Simulation summary

- MgZnS2 in P-4m2: a fit to the RPA's screening (on r2SCAN's bands) inverse screening radius 1.23 Å⁻¹
- CaZn2P2 in P-3m1, temperature: 600, bands: hse06, doping: 19: Boltzmann transport with scattering in proportion to the density of states (r2SCAN's bands fitted to HSE06's, with spin-orbit coupling) n-type Seebeck coefficient S (10¹⁹ cm⁻³, 600 K, DOS-proportional scattering) -359 μV/K, Seebeck coefficient at 600 K and a hole concentration of 10¹⁹ cm⁻³ (scattering rate proportional to the DOS) 273 μV/K
- Na3PO4 in Pmn21: DD-r2SCANH offset of the lowest direct gap above the band gap computed with DD-r²SCANH 0.02 eV
- LiCuAl2Te4 in I-4: strained cells' stresses (r2SCAN+rVV10) longitudinal elastic constant c_l (input to AMSET) 71 GPa
- YHf2N3 in P63/mmc: r2SCAN bulk modulus B 230 GPa
- MgPt3Ga3 in Ia-3d: r2SCAN G 60 GPa, elastic modulus (E) 159 GPa
- Mg2Cu3Zn in P63/mmc: r2SCAN D_calc 5.86 g cm⁻³, E_compound − E_competing phases -3 meV/atom, atomisation energy per atom 2.94 eV per atom, DOS at the Fermi level 0.34 per eV per atom
- Sr2YSbO6 in P21/c: an independent-particle absorption spectrum (r2SCAN, shifted to HSE06's gap) theoretical optical absorption edge minus bandgap 0.41 eV, refractive-index anisotropy at 589 nm 0.010, n at 589 nm 1.89
- Ba2Pd3 in Cmce: r2SCAN volume per atom 25.5 Å3/atom
- Ca3SnTe4 in R-3m, (01-18) surface: r2SCAN+rVV10 surface energy σ 0.41 J/m^2
- GaAl2P3 in Cc, (010) surface plane: r2SCAN+rVV10 VBM depth below vacuum 5.87 eV
- CsAgGeF6 in P312: r2SCAN, static, by perturbation theory largest zero-frequency second-harmonic coefficient d for co-polarized fields 0.08 pm/V, static Kurtz–Perry effective NLO coefficient d_KP 0.0534 pm/V
- KSmS2 in R-3m, element: S, hole: whole: r2SCAN, with a whole hole first inflection point of the S K-edge with a full core hole 2470.2 eV, position of the lowest-energy peak in the sulfur K-edge X-ray absorption spectrum calculated with a full 1s core hole 2473.6 eV, σ_abs at the first S K-edge XAS peak (FCH) 0.126 Mb, photon energy of the most intense S 1s NEXAFS resonance with a full core hole 2477.1 eV
- Ca4PBr5 in C2/m: r2SCAN D_calc 3.19 g cm⁻³, E_compound − E_competing phases 2 meV/atom, atomisation energy per atom 3.97 eV per atom
- SrBiO3 in P21/c, temperature: 300, bands: hse06, carriers: holes, doping: 19: perturbation theory (r2SCAN) electronic relative permittivity ε_el provided to AMSET 7.0
- VOs in Pm-3m: LDA R(58.4 nm) from TDDFT 28.2 %, R(30.4 nm) from TDDFT 0.63 %, 1/α at 58.4 nm (TDDFT) 4.9 nm, 1/α at 30.4 nm (TDDFT) 16.4 nm
- Hf3N4 in Pnma: r2SCAN+rVV10 volume per atom 12.0 Å3/atom; vs measured: Hf3N4 (I-43d): volume 10.75 Å³/atom (diffraction)
- ZnNiGe2O6 in C2/c: r2SCAN+U theoretical energy band gap 2.59 eV
- MgTi3N4 in Cmmm: r2SCAN fraction of the positive contribution to thermal expansion canceled by modes with negative Grüneisen parameters at 300 K (r2SCAN) 0.00 %, r2SCAN full-QHA average linear CTE at 300 K 8.3 ppm/K
- ZnGa4As4S in R3m: r2SCAN electronic part of the relative permittivity at the r²SCAN level 10.09
- Mg3Al2Se6 in R-3m, temperature: 300, mass of: Mg, mass: 40.0: Boltzmann equation in r2SCAN+rVV10, with Mg's mass set to 40 orientation-averaged phonon thermal conductivity at 300 K from the Boltzmann transport equation using r²SCAN and a modified mass for one element 4.26 W/(m·K), direction-averaged κ_L at 300 K without isotope scattering (r2SCAN phonon BTE, modified atomic mass for one element) 4.39 W/(m·K), mean fractional linewidth ⟨Γ/ω⟩ at T = 300 K from the phonon BTE (r2SCAN, one element assigned a different mass) 1.68 %, coherence fraction κ_C/(κ_P + κ_C) at 300 K from r2SCAN BTE calculations with one element's mass modified 4.39 %, four-phonon scattering fraction for heat-carrying modes at 300 K from the Boltzmann transport equation with r2SCAN and an altered atomic mass for one element 8.7 %, phonon mean free path at 50% cumulative lattice thermal conductivity at 300 K (BTE, r2SCAN, one element's mass changed) 19.0 nm
- Li6TeO6 in R-3: r2SCAN D_calc 3.52 g cm⁻³, E_compound − E_competing phases -37 meV/atom, atomisation energy per atom 4.17 eV per atom
- pyrite-type PdSb2: anisotropic Eliashberg theory in r2SCAN anisotropic Eliashberg T_c (r2SCAN) 0.0 K; vs measured: superconducting temperature 1.25 K
- ScAl3N4 in I-42m: HSE06 theoretical energy band gap 4.11 eV